Calculated properties

Calculations on the α-LiAlO2 (11-20) surface (R-3m, no. 166) (8.5 Å thin film) with DFT-r2SCAN (remark: doubtful: it includes the strain energy of another functional's geometry) yield a surface energy per unit area of 2.23 J/m². Calculations on the zircon-type HfSiO4 (110) surface (9.3 Å thin film) with DFT-PBE (remark: doubtful: it includes the strain energy of another functional's geometry) yield a surface energy per unit area of 1.17 J/m². Calculations on a neutral Mg vacancy in MgSiO3 (R32) (40-atom cell, from the pure elements) with MACE-MPA-0 (machine-learned potential) yield an E_form of 6.81 eV. Calculations on a neutral S self-interstitial (S_i) in ordered SnSSe0.5Te0.5 (P3m1, no. 156) (24-atom simulation cell) with PBE+D3(BJ) yield a mean density of states in a window of roughly ±0.4 eV centred on EF of 0.303 states/eV per atom. With DFT-PBEsol, we obtain for a (111) film of AuGa2 (thickness: approx. 14 Å) a calculated E_gap of 0.00 eV. With DFT-PBE, we obtain for the Cu2HfP2 (0001) surface (P-3m1, no. 164) (18.2 Å thin film) an electron work function of 4.42 eV. Calculations on a neutral S-site vacancy (V_S) (site 2 of 8) in SnHfNb2S8 (P3m1, no. 156) (48-atom simulation cell) with PBE+D3(BJ) yield a mean density of states in a window of roughly ±0.4 eV centred on EF of 0.424 states/eV per atom. Calculations on Se on the N site (Se_N) in a sheet of BN (sublattice concentration 1/16) with DFT-PBE yield a net magnetic moment of the simulation cell (spin only) of 1 μ_B and a maximum local spin moment of 0.050 μ_B. With DFT-PBEsol, we obtain for the (001) surface of W2Mo (I4/mmm) (18.9 Å film) an electron work function of 4.21 eV. Calculations on Ti on the Na site (Ti_Na) in NaCuAs (P6_3/mmc, no. 194) (sublattice concentration 1/8) with DFT-PBEsol (remark: doubtful: it includes the strain energy of another functional's geometry) yield a ΔE_sub of -0.87 eV. Calculations on a sheet of PbSnSeS with DFT-PBE yield an average in-plane Young's modulus of the sheet of 48.31 N/m. With DFT-r2SCAN, we obtain for LaZnSbO (P4/nmm, no. 129) a lattice parameter a of 4.226 angstrom and a c-axis length of 9.605 angstrom. Experimentally, it has a = 4.226, c = 9.538 Å (powder, 293 K, X-ray diffraction). Calculations on Pd6NiPtGe4Si4 (Cm) with MACE-MPA-0 (machine-learned potential) yield a transverse sound velocity vt of the polycrystalline aggregate of 2.408 km/s and a ΘD (elastic) of 323.7 K. Calculations on a (11-20) film of Ga2AlP2Sb (about 8 Å thick, orientation given in the ordered crystal's axes, with bismuth in place of the outermost antimony) with HSE06@PBE yield a calculated Eg^dir of 1.829 eV. With DFT-PBEsol, we obtain for the (010) surface of HfSnO4 (Cmmm) (6.8 Å film) a ⟨dNN⟩ of 1.997 angstrom, a geometric slab thickness excluding atomic radii of 6.425 angstrom and a closest atom–atom distance of 1.941 angstrom. Calculations on a sheet of GaS (R-3m) (2 layers) with SevenNet-0+D3(BJ) (machine-learned potential) yield an energy of cleavage of 0.29 J/m². With DFT-PBEsol, we obtain for Fe3Ni4 (R-3m) a mean density of states in a window of roughly ±0.4 eV centred on EF of 1.081 states/eV per atom, a DOS spin polarization near EF of -38.51 % and a maximum local spin moment of 2.440 μ_B. Calculations on Bi on the Sn site (Bi_Sn) in a sheet of SnSe2 (dopant: Bi, 14.3%) with DFT-r2SCAN yield a CBM depth below vacuum of 6.14 eV. With DFT-r2SCAN, we obtain for YRu3B2 (P6/mmm, no. 191) an average volume per atom of 13.1 Å3/atom. When it is measured, the volume is 13.13 Å³/atom (diffraction). With DFT-PBEsol, we obtain for a sheet of ordered Zr0.5Ti0.5SnS2Se2 a calculated E_gap of 0.00 eV. Calculations on Ga substituting for Si (next to 3 C and 1 Ge) in Si3CGe2 (P3m1) (under +2.25% of biaxial strain in the (0001) plane (on the ordered crystal's own axes), 16.7% Ga) with DFT (LDA) yield a mean density of states in a window of roughly ±0.4 eV centred on EF of 0.204 states/eV per atom. Calculations on Ta2NbSi6 (C222, no. 21) with DFT-r2SCAN (remark: doubtful: it includes the strain energy of another functional's geometry) yield a formation energy from the elements of -0.47 eV per atom. Calculations on Pb2ZrTiO6 (P4mm) with SevenNet-l3i5 (machine-learned potential) yield an average volume per atom of 14.4 Å3/atom. Calculations on the BiSb (11-20) surface (R3m, no. 160) (8.9 Å thin film) with LAK (remark: doubtful: it includes the strain energy of another functional's geometry) yield a surface energy per unit area of 0.16 J/m².